GGA-PBEsol predicts that RbHSO4 (space group P21/c) has a V/N of 14.6 A^3/atom. GGA-PBEsol predicts that Nb<sub>6</sub>As<sub>5</sub>P (space group C2, No. 5) (+1% biaxial strain parallel to (001)) has a V/N of 17.1 A^3/atom. DFT-LDA gives fluorite-type Ga<sub>2</sub>Au a V/N of 18.4 A^3/atom. Measurements on it find a volume of 18.57 Å³/atom (diffraction). GFN1-xTB (tight binding) predicts that Al<sub>7</sub>PAs<sub>6</sub> (space group Imm2, No. 44) (-1% biaxial strain parallel to (001)) has a V/N of 21.4 A^3/atom.